Computed values

Tb₁₆IrP₁₅ (terbium iridium phosphide) [Im3̄m] was studied in r2SCAN, where its density equals 7.17 g/cm³ and its formation energy with respect to competing phases equals 39 meV atom⁻¹.

Within r2SCAN, the (001) face of LiCu₂TaSe₄ (lithium copper tantalum selenide) [P4̄2m] is found to have an ionization energy of 3.79 eV.

Ni5SbSe2 [I4/mmm] was studied in r²SCAN+rVV10, where its density equals 7.81 g/cm³, its formation energy with respect to competing phases equals -2 meV atom⁻¹, its atomization energy per atom equals 4.35 eV atom⁻¹ and its DOS at EF equals 0.66 per eV per atom.

Within optB86b-vdW, (SeClF5)(SeF6)11 [P1] is found to have a magnetic moment of 0.00 μB per atom.

Within r²SCAN+rVV10, the (001) AsN₉ surface [P2₁/c] is found to have a surface energy of 0.16 J m-2.

Within r2SCAN, Mn6SbO12 [R-3] is found to have a magnetic moment of 0.00 μB per atom.

Li₆Ag₅Cd intermetallic [C2/m] was studied in r2SCAN, where its density equals 6.01 g/cm³, its formation energy with respect to competing phases equals 10 meV atom⁻¹, its atomization energy per atom equals 2.25 eV atom⁻¹ and its DOS at EF equals 0.29 per eV per atom.

Within HSE06, Ba₈In₈O₁₉ (barium indium oxide) [Cm] is found to have an n-type Fermi surface complexity factor Nv*K* from HSE06 of 1, a me* (HSE06, lightest direction) of 0.37 m_e, a HSE06 conduction-band effective mass in the heavy-mass direction of 0.72 m_e, a minimum vertical separation between the two lowest conduction bands near the CBM (HSE06) of 0.88 eV, an assured Fermi surface complexity factor for electrons from HSE06 of 1 and an assured electron density-of-states effective mass (HSE06) of 0.54 m_e.

In experiments on LiI (Fm-3m), the ionisation energy is 7.3 eV (photoemission threshold). the (101̄0) hexagonal lithium iodide surface (atoms: as cut) was studied in band alignment in G0W0 (on r²SCAN's bands), where its E_vac − E_VBM at the G0W0 level equals 7.87 eV.

C4S2F12 [P21/c] was studied in DD-RSH-CAM, where its calculated difference between the lowest direct and fundamental band gaps (E_dir − Eg) in DD-RSH-CAM equals 0.00 eV.

pyrochlore Tl₂Mn₂O₇ was studied in r2SCAN, where its shear modulus of elasticity equals 89 GPa and its elastic modulus (E) equals 232 GPa.

Within r2SCAN, Ba₂Cu₂Ga intermetallic [R3̄m] is found to have a density of 5.10 g/cm³, a formation energy with respect to competing phases of 29 meV atom⁻¹, an atomization energy per atom of 3.13 eV atom⁻¹ and a DOS at EF of 0.57 per eV per atom.

Within r²SCAN+rVV10, InSb₂Te₄ [R3̄m] is found to have a γ (most stable face and termination) of 0.17 J m-2 and a work function of the most stable termination of the lowest-energy surface of 4.66 eV.

The point defect Si_V in BaV₈O₂₁ (barium vanadium oxide) [P1̄] was studied in r²SCAN, against HSE06's band edges, where its donor depth below Ec equals 0.85 eV, its deepest defect transition level, from the nearer of the VBM and CBM equals 1.20 eV, its acceptor ionization energy equals 1.58 eV, its classical capture barrier equals 0.13 eV and its acceptor-related emission peak energy equals 0.69 eV.

Within r²SCAN+rVV10, La₃YO (lanthanum yttrium oxide) [Pm3̄m] is found to have a γ (most stable face and termination) of 1.06 J m-2 and a work function of the most stable termination of the lowest-energy surface of 3.30 eV.

Within HSE06+MBD-FI (on r²SCAN+rVV10's structures), ZrGeTe₄ [Cmc2₁] (scheme: MBD-FI, parts: layers) is found to have a HSE06+MBD-FI exfoliation energy of 22.0 meV Å⁻².

LaIn₃S₆ (lanthanum indium sulfide) [P2₁/m] was studied in derived from HSE06, and from the study of self-trapping (r²SCAN+rVV10, with the carrier's self-interaction removed), with any spin-orbit correction, where its calculated Eg (incl. any SOC shift) − STH level depth equals 1.30 eV.

Cu4ZrS4 [I-42m] was studied in HSE06, where its calculated minimum vertical gap between the valence and conduction bands equals 2.93 eV and its calculated band gap with SOC equals 2.77 eV.

AgMg₂GaTe₄ (silver magnesium gallium telluride) [I4̄] was studied in HSE06, where its magnetic moment equals 0.00 μB per atom.

Within band alignment in G0W0 (on r²SCAN's bands), the (001) face of CaPr₂Te₄ (calcium praseodymium telluride) [I4̄2d] (remark: about 0.5 eV less on a face of like energy; 4f levels left out) is found to have an E_vac − E_VBM at the G0W0 level of 5.39 eV, an electron affinity χ at the G_0W_0 level of 3.25 eV, a one-shot GW hole barrier ΔEv from TiO₂ (rutile) of -2.78 eV and a lowest carrier injection barrier from rutile-phase TiO₂ in one-shot GW of -2.78 eV.

Within HSE06+D3, BiAsSe₃ [R3m] is found to have a mean atomic volume of 24.3 Å3/atom.

Measurements on Bi2Fe4O9 (Pbam) find a bulk modulus of 74 GPa (X-ray diffraction in a diamond anvil cell). mullite-type Bi₂Fe₄O₉ was studied in r2SCAN, where its K0 equals 89 GPa.

Y₃Co₂Ge₄ (yttrium cobalt germanide) [C2/m] was studied in r2SCAN, where its E_f equals -0.72 eV atom⁻¹.

Within HSE06, InAl2N3 [P63mc] is found to have a calculated minimum vertical gap between the valence and conduction bands of 2.48 eV.